rock-salt magnesium selenide (Fm-3m) was studied in G0W0+BSE, where its refractive index at 589 nm with excitons equals 2.761. Experiment gives it a refractive index of 2.48 (halite type, at 589 nm).
SrZrO3 (R3c) was studied in HSE06+BSE, where its refractive index at 589 nm with excitons equals 2.182.
Within G0W0+BSE, CsLiI2 (cesium lithium iodide) (P4/nmm) (uniaxial strain ε = +3% along [001]) is found to have a refractive index at 589 nm with excitons of 1.861.
tetragonal rutile stannic oxide (uniaxial strain ε = -4.5% along [110]) was studied in HSE06+BSE, where its refractive index at 589 nm with excitons equals 2.058. As measured, unstrained SnO2 (P42/mnm) has a refractive index of 2 (at 589 nm).
Within HSE06+BSE, GaAl2N3 (P-3m1) (at 12 GPa) is found to have a refractive index at 589 nm with excitons of 2.397. When GaAl2N3 (alloy, P63mc) is measured, the refractive index is 2.176 (film, in the basal plane, prism coupling at 632.8 nm).
SrHOI (P6_3mc) was studied in HSE06+BSE, where its refractive index at 589 nm with excitons equals 2.006.
Be3N2 (beryllium nitride) (P6_3/mmc) (under biaxial strain of -1.2% in the (0001) plane) was studied in HSE06+BSE, where its refractive index at 589 nm with excitons equals 2.208.
c-zirconium dioxide was studied in HSE06+BSE, where its refractive index at 589 nm with excitons equals 2.433. Experimentally, ZrO2 (Fm-3m) has a refractive index of 2.16 (cubic).